Formula	Symmetry	Case	Theory	Result	expt.
perovskite YCrO₃	-	temperature: 300, grain: 20, mass of: O, mass: 71.0	Boltzmann equation in r2SCAN, with O's mass set to 71	r²SCAN BTE mode-averaged phonon linewidth normalized by frequency at room temperature with mass substitution on one element 0.98 %; relative coherence contribution to the lattice thermal conductivity at room temperature (BTE, r2SCAN, one element's mass changed) 5.65 %; relative weight of four-phonon processes in the scattering of heat-conducting phonons at room temperature after changing the mass of one atomic species (r2SCAN Boltzmann transport) 9.3 %; mean free path above which phonons carry half of the heat at room temperature (Boltzmann transport equation, r²SCAN, altered mass for one element) 22.6 nm	-
ZnAs₂	I4₁22, #98	-	r2SCAN+rVV10	cell volume per atom 21.1 A^3/atom	ZnAs2 (P21/c): volume = 23.29 Å³/atom (diffraction)